{"compound": "CaMg2Sb2", "system": "thin (0001)-oriented layer, about 8 Å thick, with Zn for the outermost Mg", "method": "DFT-PBEsol", "electron affinity [eV]": 4.86}
{"compound": "ordered HgS0.5Se0.5(010)", "space_group": "Cm, No. 8", "system": "6.4 Å film", "method": "DFT-PBE", "electron affinity [eV]": 4.36}
{"compound": "MoSeTe", "space_group": "P63mc", "system": "sheet, 2 layers", "method": "optB86b-vdW", "remark": "doubtful", "electron affinity [eV]": 4.88}
{"compound": "ordered ZnS0.5Se0.5(11-20)", "space_group": "R3m, No. 160", "system": "4.0 Å film", "method": "DFT-PBE", "electron affinity [eV]": 3.37}
{"compound": "Cd5S2Se2Te", "space_group": "I-4m2", "system": "(100) surface, 8.6 Å film", "method": "DFT-PBE", "electron affinity [eV]": 4.06}
{"compound": "BaNCSCl(010)", "space_group": "P21/m, No. 11", "system": "9.1 Å film", "method": "PBE0@PBE", "electron affinity [eV]": 0.81}
{"compound": "ordered Ga0.25Al0.75As(010)", "space_group": "Cm, No. 8", "system": "9.9 Å film", "method": "DFT (r2SCAN)", "electron affinity [eV]": 3.85}
{"compound": "rock-salt SnTe", "space_group": "Fm-3m", "system": "(001) surface, 12.6 Å film", "method": "DFT-PBEsol", "remark": "doubtful: the k-points may have missed a band edge, or a crossing of bands", "electron affinity [eV]": 3.62, "experiment": "SnTe (cubic, Fm-3m): electron affinity 4.5 eV (298 K)"}
{"compound": "3C-silicon carbide(110)", "space_group": "F-43m, No. 216", "system": "7.7 Å film, hydrogen-capped", "method": "DFT-PBEsol", "electron affinity [eV]": 3.18}
{"compound": "rock-salt BaO", "space_group": "Fm-3m", "system": "(110) surface, 11.9 Å film", "method": "HSE06@PBE", "electron affinity [eV]": 0.99, "experiment": "BaO (Fm-3m): electron affinity 0.57 eV (powder, quoted from Tsou and Hensley)"}
{"compound": "ordered GaTe0.5Se0.5", "space_group": "R3m, No. 160", "system": "isolated sheet, 4 layers", "method": "DFT (LDA)", "remark": "doubtful", "electron affinity [eV]": 4.26}
{"compound": "ordered Cd0.5Hg0.5Te(11-20)", "space_group": "P3m1, No. 156", "system": "9.2 Å film", "method": "DFT (r2SCAN)", "electron affinity [eV]": 3.90}
{"compound": "lanthanum tantalate (LaTaO4)", "space_group": "P2/c, No. 13", "system": "(010) face, 5.7 Å film", "method": "HSE06@PBE", "electron affinity [eV]": 1.56}
{"compound": "beta-silicon nitride(0001)", "system": "5.8 Å film", "method": "PW91", "electron affinity [eV]": 3.87, "experiment": "Si3N4 (amorphous): electron affinity 2.1 eV"}
{"compound": "ordered Si0.5Sn0.5(11-20)", "space_group": "P3m1, No. 156", "system": "4.2 Å film, hydrogen-capped", "method": "DFT-PBEsol", "electron affinity [eV]": 3.08}
{"compound": "CdZnTe2", "space_group": "R3m", "system": "(11-20) surface, 4.5 Å film", "method": "HSE06@PBE", "electron affinity [eV]": 3.11}
{"compound": "SbScSe2Te", "space_group": "R3m, No. 160", "system": "isolated sheet, 1 layer", "method": "PBE+D3(BJ)", "remark": "doubtful", "electron affinity [eV]": 4.00}
{"compound": "lithium nitride hydride (Li4NH)", "space_group": "I41/a, No. 88", "system": "(001) face, 7.4 Å film", "method": "DFT (r2SCAN)", "electron affinity [eV]": 1.25}
{"compound": "ordered In0.5Ga0.5Se", "space_group": "P-3m1, No. 164", "system": "isolated sheet, 2 layers", "method": "revPBE+D3(BJ)", "electron affinity [eV]": 3.99}
{"compound": "NbOBrI", "space_group": "C2, No. 5", "system": "isolated sheet, 1 layer", "method": "r2SCAN+rVV10", "electron affinity [eV]": 4.49}
{"compound": "zinc-blende Si0.5Ge0.5(110)", "system": "7.9 Å film, hydrogen-capped", "method": "PW91", "electron affinity [eV]": 3.27}
{"compound": "orthorhombic germanium monosulfide", "space_group": "Pnma, No. 62", "system": "isolated sheet, 2 layers", "method": "rVV10", "electron affinity [eV]": 3.55, "experiment": "GeS (Pnma): electron affinity 4.11 eV (photoemission ionisation energy minus band gap)"}
{"compound": "InGa2Sb3(11-20)", "space_group": "P3m1, No. 156", "system": "8.8 Å film", "method": "revPBE+D3", "electron affinity [eV]": 3.60}
{"compound": "zinc-blende indium phosphide(110)", "space_group": "F-43m, No. 216", "system": "12.5 Å film", "method": "DFT (LDA)", "electron affinity [eV]": 4.07, "experiment": "electron affinity 4.38 eV (single crystal, (110) face, photoelectric threshold minus gap)"}